HoIr (Pm-3m, No. 221) by BLYP -> volume 20.8 Å^3/atom [observed: volume = 19.36 Å³/atom (diffraction)]
β-manganous sulfide (F-43m, No. 216) by AM05 -> volume 19.4 Å^3/atom [observed: volume = 21.95 Å³/atom (diffraction)]
CsCuZrS3 (Cmcm) by DFT (r2SCAN) -> unit-cell parameter a 3.787 Å, c-axis lattice parameter 9.856 Å [observed: a = 3.781 Å (single crystal, 293 K, single-crystal X-ray diffraction, on the paper's own axes)]
ZrGeTe4 (Cmc21, No. 36) by DFT (PBEsol) -> unit-cell parameter a 3.957 Å, b-axis lattice constant 15.936 Å [observed: a = 3.986, b = 15.95, c = 11.021 Å (orthorhombic layered, single crystal XRD, on the paper's own axes)]
chalcopyrite cadmium tin diarsenide (I-42d, No. 122) by HSEsol -> single-crystal elastic constant C33 82.6 GPa, single-crystal elastic constant C44 38.0 GPa, single-crystal elastic constant C66 37.0 GPa
Lu5In3 (P63/mcm, No. 193) by MS2 -> unit-cell parameter a 8.766 Å, c-axis lattice parameter 6.243 Å
dithallium sulfide (R3, No. 146), based on the r²SCAN-rVV10 crystal structure by r²SCAN0 -> calculated lowest direct bandgap 2.29 eV [observed: band gap = 1.12 eV (anti-CdI2-type superstructure, optical absorption)]
cubic ceric oxide by r²SCAN+D3 -> aggregate shear modulus 80.4 GPa, aggregate Young's modulus 212 GPa, Poisson's ratio (polycrystalline average) 0.319, single-crystal elastic constant C11 369 GPa, single-crystal elastic constant C12 108 GPa, single-crystal elastic constant C13 108 GPa [observed: shear modulus = 82.7 GPa (cubic fluorite, ceramic, ultrasonic shear sound speed and XRD density), Young's modulus = 215 GPa (polycrystal, nanoindentation), Poisson's ratio = 0.3 (fluorite), C11 = 403 GPa (Brillouin scattering), C12 = 105 GPa (fluorite, single crystal, 298 K)]
celestine (strontium sulphate) (Pnma, No. 62) by vdW-DF3-opt2 -> unit-cell parameter a 8.347 Å, b-axis lattice constant 5.337 Å, c-axis lattice parameter 6.868 Å [observed: a = 8.371, b = 5.355, c = 6.87 Å (diffraction, on the paper's own axes)]
inverse Heusler Fe2CoGa by MS2 -> formation enthalpy -0.14 eV/atom
rock-salt RbCl (Fm-3m) by optB86b-vdW -> volume 35.2 Å^3/atom [observed: volume = 35.63 Å³/atom (diffraction)]
beryl (Be3Al2Si6O18) by revPBE+D3 -> unit-cell parameter a 9.276 Å, c-axis lattice parameter 9.238 Å [observed: a = 9.19, c = 9.19 Å (beryl)]
rubidium iron molybdate (P-3m1, No. 164) by DFT (PBE) -> highest zone-center phonon frequency with LO-TO splitting 933 1/cm
V2CAs (P63/mmc, No. 194) by HSE06+D3 -> Debye temperature (Θ_D) 714 K [observed: Debye temperature = 444 K (211 MAX phase, calorimetric)]
barium boride (Pm-3m, No. 221) by DFT (PBE) -> unit-cell parameter a 4.269 Å [observed: a = 4.28 Å (CaB6 type, X-ray diffraction)]
jeppeite (potassium hexatitanate), structure relaxed at the r²SCAN level by hybrid DFT (HSE06) -> calculated band gap E_g 4.49 eV [observed: band gap = 3.5 eV (powder)]
Cs2TeI6 (Fm-3m) by r²SCAN0 -> calculated lowest direct bandgap 2.95 eV
Tl3CuNb2Se12 (P21/c, No. 14) by BEEF-vdW -> unit-cell parameter a 9.919 Å, b-axis lattice constant 13.985 Å, c-axis lattice parameter 17.543 Å, β 118.59 deg
Sr(N3)2 (Fddd) by RPBE (remark: of the electrons alone, at long wavelengths) -> refractive index n 1.65, birefringence magnitude 0.375
ammonium chloride phase III by r²SCAN+D3 -> formation enthalpy -0.70 eV/atom [observed: NH4Cl (solid, Pm-3m): formation enthalpy = -314.4 kJ/mol (298 K)]
rubidium calcium trifluoride (Pm-3m, No. 221) by BLYP -> single-crystal elastic constant C33 95.3 GPa, single-crystal elastic constant C44 19.7 GPa, single-crystal elastic constant C66 19.7 GPa
witherite (barium carbonate) by DFT (PBEsol) -> unit-cell parameter a 6.363 Å, b-axis lattice constant 5.286 Å, c-axis lattice parameter 8.865 Å [observed: a = 6.436, b = 5.31, c = 8.912 Å (298 K, diffraction, on the paper's own axes)]
Ba4B11O20F (Cmc21) by DFT (PBE) -> formation enthalpy -2.70 eV/atom
hexagonal gallium mononitride, structure relaxed at the r²SCAN level by G0W0 from HSE06 -> calculated band gap E_g 3.82 eV [observed: band gap = 3.39 eV (2H, direct)]